DFT results

According to SevenNet-l3i5 (machine-learned potential), rhombohedral P4Te3 (space group R-3m) (remark: doubtful: it relaxed to a cell whose proportions differ from the given one's by over 8%) has an average volume per atom of 25.1 Å³/atom.
At the MACE-MPA-0 (machine-learned potential) level, triclinic NaLiInGaS4 (space group P1) shows an average volume per atom of 24.7 Å³/atom.
According to SevenNet-0 (machine-learned potential), tetragonal K2CuAuCl6 (space group I4/mmm) ((001) in-plane biaxial strain of +1.5%) has an average volume per atom of 27.7 Å³/atom.
At the HSE06 level, tetragonal Ca2PtNi3P4 (space group P-4m2) shows an average volume per atom of 14.9 Å³/atom.
At the PET-MAD-S 1.6 (machine-learned potential) level, trigonal In5GaP3Sb3 (space group P3m1) shows an average volume per atom of 29.1 Å³/atom.
According to r2SCAN, triclinic Zr2TeSe (space group P-1) has an average volume per atom of 22.4 Å³/atom.
At the EAM (force field) level, orthorhombic CoNiAl2 (space group Pmma) ((010) in-plane biaxial strain of -1%) shows an average volume per atom of 11.3 Å³/atom.
At the PBEsol level, orthorhombic AlIn2N3 (space group Cmc21) shows an average volume per atom of 13.6 Å³/atom.
At the r2SCAN level, triclinic MgCu2In2S5 (space group P1) shows an average volume per atom of 21.5 Å³/atom.
At the SCAN level, hexagonal MgZnSSe (space group P63mc) shows an average volume per atom of 22.6 Å³/atom.
When Mg2V2O7 (P-1) is measured, the volume is 12.13 Å³/atom (diffraction). At the r2SCAN level, Mg2V2O7 (space group P-1) shows an average volume per atom of 12.1 Å³/atom.
According to MACE-MPA-0 (machine-learned potential), Mn5Si2Al (space group I4/mmm) has an average volume per atom of 11.3 Å³/atom.
At the PBEsol level, rhombohedral ZrTiPd2Si2 (space group R3m) shows an average volume per atom of 17.4 Å³/atom.
At the PET-MAD-S 1.6 (machine-learned potential) level, orthorhombic Au2GeSe3 (space group Cmc21) (remark: doubtful: it relaxed to a cell whose proportions differ from the given one's by over 8%) shows an average volume per atom of 27.2 Å³/atom.
At the PET-OMat-S (machine-learned potential) level, trigonal NbWRh6 (space group P-3m1) shows an average volume per atom of 14.6 Å³/atom.
At the MACE-MPA-0 (machine-learned potential) level, cubic PtLi7 (space group Fm-3m) ((001) in-plane biaxial strain of +1%) shows an average volume per atom of 15.9 Å³/atom.
According to HSE06, Nb3NiO8 (space group Cm) has an average volume per atom of 13.0 Å³/atom.
Experimentally, AlN (P63mc) has a volume of 10.43 Å³/atom (diffraction). At the CHGNet 0.3.0+D3(BJ) (machine-learned potential) level, cubic AlN (aluminium nitride) (space group Fm-3m) shows an average volume per atom of 8.1 Å³/atom.
At the SevenNet-l3i5 (machine-learned potential) level, tetragonal Pd8CoCuIn6 (space group I4/mmm) shows an average volume per atom of 17.1 Å³/atom.
At the PET-MAD-S 1.6 (machine-learned potential) level, monoclinic Pb5SnS5Se (space group Pm) shows an average volume per atom of 27.2 Å³/atom.
At the vdW-DF2 level, cubic InCr4NiSe8 (space group F-43m) (remark: doubtful: the cell isn't fully relaxed) shows an average volume per atom of 23.5 Å³/atom.
According to HSE06+D3, monoclinic C5H13Cl3N2Mn (space group P21) has an average volume per atom of 11.2 Å³/atom.
At the r²SCAN+D3(BJ) level, orthorhombic AuS2Cl (space group C2221) (-0.5% strain applied along the [100] axis) shows an average volume per atom of 24.2 Å³/atom.
At the MACE-MPA-0 (machine-learned potential) level, tetragonal NaLaTi2O6 (sodium lanthanum titanate) (space group P4/mmm) (-0.8% strain applied along the [110] axis) shows an average volume per atom of 11.9 Å³/atom.
At the r2SCAN level, Ti3SiB (space group Cmcm) (at 4 GPa) shows an average volume per atom of 13.8 Å³/atom.
At the r2SCAN level, tetragonal Nb5V2 (space group I4/mmm) ((001) in-plane biaxial strain of -2.4%) shows an average volume per atom of 16.3 Å³/atom.
According to PET-MAD-S 1.6 (machine-learned potential), MoWPt4 (space group C2/m) (+1.6% biaxial strain in the (100) plane) has an average volume per atom of 15.5 Å³/atom.
According to MS2, trigonal SnGe2STe2 (space group P-3m1) (under an applied pressure of 3 GPa) has an average volume per atom of 23.8 Å³/atom.
According to PBEsol, trigonal CsMnFeCl6 (space group P312) (remark: not the ground state) has an average volume per atom of 29.5 Å³/atom.
According to PET-OMat-S (machine-learned potential), orthorhombic Si2CSn (space group Pmm2) has an average volume per atom of 18.2 Å³/atom.
According to MACE-MPA-0 (machine-learned potential), trigonal K2LiCrH6 (space group P-3m1) has an average volume per atom of 14.0 Å³/atom.
As measured, unstrained SiC (R3m) has a volume of 10.34 Å³/atom (diffraction). According to r2SCAN, 21H-carborundum (space group P3m1) ((0001) in-plane biaxial strain of -1.5%) has an average volume per atom of 10.1 Å³/atom.